First-principles data

ordered Sr₂SnSb₁.₅P₀.₅ (Cm, No. 8) by PET-OMat-S (machine-learned potential) => V/N 34.0 Å3/atom
TeS (C2, No. 5) by PET-OMAD-S+D3(BJ) (machine-learned potential) (remark: doubtful: it relaxed to a cell whose proportions differ from the given one's by over 8%) => V/N 24.6 Å3/atom
MgPd4Sn2 (R-3m) by DFT (PBEsol) => V/N 17.6 Å3/atom
V6AlN (R-3) by SevenNet-0 (machine-learned potential) => V/N 12.9 Å3/atom
InAlBSb₃ (Imm2, No. 44) by DFT (PBEsol) => V/N 26.7 Å3/atom
ZrPtGe (P6₃mc, No. 186) by DFT (r2SCAN) => V/N 18.0 Å3/atom; vs experiment: ZrPtGe (Pnma): volume 16.91 Å³/atom (295 K, diffraction)
ZnRhF₆ (R3̄, No. 148) by PET-OMat-S (machine-learned potential) => V/N 13.1 Å3/atom
Zr₆CN₄O (C2, No. 5) by DFT (PBEsol) => V/N 12.0 Å3/atom